AgAuCuVTe4 (P222, No. 16) by r2SCAN+SOC => V/N 29 Å3/atom
Al4NAs3 (Amm2) by mBEEF => V/N 19 Å3/atom
BaCa3Te4 (P4/mmm, No. 123) by rev-vdW-DF2 => V/N 35 Å3/atom
CsRbLi2Cl4 (Amm2, No. 38) by DFT-r2SCAN => V/N 28 Å3/atom
SnSi3 (P-4m2), at 0.5 GPa by PBEsol+SOC => V/N 23 Å3/atom
Co3NiCu2Sn2 (Fmmm) by MACE-MPA-0 (machine-learned potential) => V/N 13 Å3/atom
strontium monoselenide (SrSe) (R3m, No. 160) by PBE0 => V/N 31 Å3/atom [experiment: SrSe (Fm-3m): volume 30.23 Å³/atom (diffraction)]
tricopper silicide (Cu3Si) (I4/mmm, No. 139) by DFT (LDA) => V/N 11 Å3/atom
PbHgS2 (C2/m, No. 12) by DFT (LDA) => V/N 22 Å3/atom
W2GeSi3 (Amm2) by PET-MAD-S 1.6 (machine-learned potential) => V/N 14 Å3/atom
Rh7Al (Fm-3m, No. 225) by GFN1-xTB (tight binding) => V/N 14 Å3/atom
WRu3In2 (P4/mmm, No. 123) by SCAN+rVV10 => V/N 16 Å3/atom
Si7Ge9 (P3m1), +2.4% uniaxial strain along [0001] by GFN1-xTB (tight binding) => V/N 24 Å3/atom
HgSiPH (P3m1) by DFT (LDA) => V/N 19 Å3/atom
Ca2InNi2 (Immm, No. 71) by DFT (LDA) => V/N 19 Å3/atom
Be2HgSSe2 (Cmc21) by WC => V/N 19 Å3/atom
OsGe (P213, No. 198) by TM => V/N 14 Å3/atom
MgCd5S4Se2 (Cm, No. 8) by DFT-r2SCAN => V/N 26 Å3/atom
Zr4TiMoN6 (P3m1, No. 156) by DFT-PBEsol => V/N 11 Å3/atom
Cd4HgSeTe4 (I-4), -1.2% uniaxial strain along [110] by DFT-r2SCAN => V/N 34 Å3/atom
magnesium telluride (MgTe) (P42/mnm, No. 136) by DFT-PBEsol => V/N 35 Å3/atom [experiment: MgTe (P63mc): volume 32.42 Å³/atom (diffraction)]
RuPtNiSi3 (R3m) by r2SCAN+rVV10 => V/N 15 Å3/atom
rock-salt zirconium(III) nitride by DFT (LDA) => V/N 12 Å3/atom [experiment: volume 11.99 Å³/atom (diffraction)]
Sn3GeS8 (P1, No. 1) by PET-MAD-S 1.6 (machine-learned potential) => V/N 28 Å3/atom